Benchmark for YCd3 (Cmcm)

### Volume
| source | value | notes |
|---|---|---|
| DFT-PBEsol | 22.48 Å³/atom | calculated |
| r2SCAN+rVV10 | 22.89 Å³/atom | calculated |
| DFT (r2SCAN) | 23.34 Å³/atom | calculated |
| expt. | 23.13 Å³/atom | diffraction |